Computed values

r2SCAN meta-GGA predicts that ordered Mg0.2Hg0.4Zn0.4Te in R3m has an electron effective mass of 0.07 electron masses. HISS predicts that ordered GaAs0.8Sb0.2 in Imm2 has a volume of 24 Å³ per atom. HSE06 hybrid DFT predicts that Ni8CrV in P4/m (+2.4% biaxial strain in the (001) plane) has a volume of 11 Å³ per atom. DFT (PBEsol) predicts that ZnRhMg in Imma has a density of states within about 0.2 eV of the Fermi level of 0.413 states/eV per atom, a shear modulus (Hill average) of 58.05 GPa, a Young's modulus (Hill average) of 150.4 GPa, a Drude plasma energy (mean over directions) of 5.240 eV, a resistivity times mean free path, ρλ (mean over directions) of 12.02 10⁻¹⁶ Ω m² and a Poisson's ratio (Hill average) of 0.295. r2SCAN meta-GGA gives ordered Zn0.5Cd0.5P2 in Pc (+4.5% shear strain between [010] and [001]) an energy relative to the unstrained cell of 5.165 meV/atom and a shear stress of 1.711 GPa. r2SCAN meta-GGA predicts that Ti2WHfSi4 in Pmm2 has a density of states within about 0.2 eV of the Fermi level of 0.498 states/eV per atom. optB88-vdW predicts that NiTi3Co4 in Im-3m has a density of states within about 0.2 eV of the Fermi level of 1.094 states/eV per atom, a spin polarisation near the Fermi level of -3.31 % and a largest spin moment on one atom of 0.041 μB. DFT (PBEsol) gives SnAuPd4 in C2/m (+0.75% uniaxial strain along [001]) a calculated band gap of 0.0 eV. r2SCAN meta-GGA predicts that Nb4C3N in Fmm2 has a formation energy of -0.5 eV per atom. DFT (PBEsol) predicts that BiScS3 in R3c (-1.6% uniaxial strain along [1-100]) has a volume of 23 Å³ per atom. r2SCAN meta-GGA gives PdRb2F3Br in Amm2 a formation energy of -2.2 eV per atom. DFT (PBEsol) predicts that BiBa4Te2Br in I4/mmm has an elastic Debye temperature of 163.7 K. DFT (PBEsol) predicts that AuAgSr2AsPO8 in Amm2 has a mean electronic relative permittivity of 3.944 and a long-wavelength refractive index (mean over directions) of 1.986. GW (G0W0 from PBE) gives Na2KSb in Fm-3m a calculated band gap of 1.5 eV. As measured, Na2KSb (Fm-3m) has a band gap of 1.0 eV (cubic, p-type photocathode). PET-OMAD-S (machine-learned potential) predicts that InZnZr2 in Cmmm (remark: without LO-TO splitting) has a highest zone-center phonon of 239 cm⁻¹. MACE-MPA-0+D3(BJ) (machine-learned potential) predicts that cesium calcium bromide in P4/mbm has a formation energy of -2.3 eV per atom. DFT (PBEsol) gives Al3RhRu3Ti in Amm2 an elastic Debye temperature of 524.1 K. HSE06 hybrid DFT gives BiLaBa2O6 in C2/m (-1.5% uniaxial strain along [010]) a calculated smallest direct gap of 3.916 eV, an energy relative to the unstrained cell of 1.638 meV/atom and a uniaxial stress, positive in tension of -2.075 GPa. When unstrained BiLaBa2O6 (C2/m) is measured, the band gap is 1.6 eV (optical absorption). HSEsol gives Ta2Sn in I4/mmm a calculated band gap of 0.0 eV. HSE06 hybrid DFT gives ZrHfMo in I4mm a density of states within about 0.2 eV of the Fermi level of 1.129 states/eV per atom and a mean Fermi velocity of 3.695 10⁵ m/s. r2SCAN meta-GGA gives strontium carbonate in R3m (-1% uniaxial strain along [1-100]) a lowest optical phonon at the zone centre (negative if imaginary) of 140.9 cm⁻¹, a mean electronic relative permittivity of 2.717 and a long-wavelength refractive index (mean over directions) of 1.648. As measured, unstrained SrCO3 (Pnma) has a refractive index of 1.61 (at 589 nm). DFT-LDA gives AlBa2AsO6 in Fm-3m a calculated band gap of 0.3 eV. r2SCAN meta-GGA predicts that AlCuNi in Cmcm (+1.2% biaxial strain in the (010) plane) has a lowest optical phonon at the zone centre (negative if imaginary) of 80.79 cm⁻¹. evGW0@r2SCAN gives Rb2NaInCl6 in Fm-3m a calculated smallest direct gap of 6.520 eV and a median energy of the optical transitions of 13.19 eV.